First-principles data

r²SCAN gives the (100) surface of tetragonal RbK₂OsO₄ (rubidium potassium osmium oxide) (No. 119) (12.7 Å slab) a max. atomic spin moment ms of 0.451 μB.

r²SCAN predicts that the (112̄0) surface of hexagonal Mn₂IrN (manganese iridium nitride) (No. 187) (9.2 Å slab) has a max. atomic spin moment ms of 3.411 μB.

r²SCAN gives rhombohedral MoBiF₆ (molybdenum bismuth fluoride) (No. 148) a max. atomic spin moment ms of 1.990 μB.

r2SCAN+rVV10 predicts that monoclinic CaCr₂Se₄ (calcium chromium selenide) (No. 10) has a max. atomic spin moment ms of 3.082 μB.

PBEsol+U predicts that the (100) orthorhombic As1 Fe1 O4 surface (No. 31) (5.8 Å slab) (remark: not the ground state) has a max. atomic spin moment ms of 4.143 μB.

r2SCAN+rVV10 predicts that alpha-K₃NiO₂ has a max. atomic spin moment ms of 0.845 μB.

HISS gives tetragonal Mo₂VO₆ (molybdenum vanadium oxide) (No. 136) a max. atomic spin moment ms of 1.548 μB.

AK13 gives tetragonal Sr₃Mn₂O₇ (strontium manganese oxide) (No. 139) (remark: not the ground state; doubtful: the moment doesn't fit the electron count, so bands are partly filled on this k-mesh) a max. atomic spin moment ms of 2.875 μB.

GGA-PBEsol gives the (112̄0) surface of rhombohedral FrCrSe₂ (francium chromium selenide) (No. 160) (5.8 Å slab) a max. atomic spin moment ms of 3.074 μB.

GGA-PBEsol gives hcp Co (P63/mmc) a max. atomic spin moment ms of 1.639 μB. In the lab, it shows an ordered moment of 1.71 μB (powder, for Co).

HSEsol predicts that trigonal NbV₂Sn₂S₁₀ (niobium vanadium tin sulfide) (No. 164) has a max. atomic spin moment ms of 1.185 μB.

HLE16 predicts that the (001) surface of ferrous pseudobrookite (FeTi₂O₅) (15.0 Å slab) has a max. atomic spin moment ms of 3.694 μB.

HSE predicts that a (010)-oriented slab of Ba₃Cu₂O₅ (barium copper oxide) (film thickness ~8 Å, plane indexed on the ordered lattice, Sr replacing the outermost Ba atoms) has a max. atomic spin moment ms of 0.418 μB.

Hartree-Fock predicts that Pb substituting for K in K2AuMnBr6 (P-1) (1 in 6) (remark: doubtful: the cells may be in different spin or electronic states, so their differences needn't come from the stated change) has a max. atomic spin moment ms of 4.705 μB.

r2SCAN+D3(BJ)-ATM predicts that the (001) surface of Al2V2O7 (C2/c) (4.8 Å film) has a max. atomic spin moment ms of 0.805 μB.

r2SCAN+D3(BJ) predicts that a neutral H interstitial defect (Hᵢ) in rhombohedral Sr₂SnI₆ (strontium tin iodide) (No. 166) (cell size N_atoms = 36) (remark: doubtful) has a max. atomic spin moment ms of 0.475 μB.

r²SCAN gives the (010) surface of CrMnSb2O8 (Cmmm) (9.9 Å film) (remark: not the ground state) a max. atomic spin moment ms of 3.474 μB.

rVV10 predicts that a sheet of Mo2VSe6 (Cm) (1 layer) has a max. atomic spin moment ms of 0.670 μB.

HSE gives O-site P (P_O) in rhombohedral H6 K2 O6 Pb1 (No. 148) (sublattice concentration 1/24) (remark: doubtful: two programs disagree under PBEsol) a max. atomic spin moment ms of 0.132 μB.

GGA-PBEsol predicts that F-site S (S_F) in trigonal InCdGaF₆ (indium cadmium gallium fluoride) (No. 149) (sublattice concentration 1/18) (remark: doubtful: the result may have an error that comes from the set-up or the analysis) has a max. atomic spin moment ms of 0.221 μB.

HSE gives the (110) hollandite-type MnO₂ surface (6.9 Å slab) (remark: not the ground state) a max. atomic spin moment ms of 2.747 μB.

HSE06+D3(BJ) gives Hf3VS4Se4 (Pm) a max. atomic spin moment ms of 1.192 μB.

HSE predicts that neutral interstitial H (Hᵢ) in cubic Fr₂PdH₆ (francium palladium hydride) (No. 225) (cell size N_atoms = 36) (remark: doubtful: two programs disagree under PBEsol) has a max. atomic spin moment ms of 0.883 μB.

HSE06+D3(BJ) gives an isolated sheet of monoclinic Pt1 S1 Se3 V1 (No. 8) (number of layers: 1) a max. atomic spin moment ms of 1.298 μB.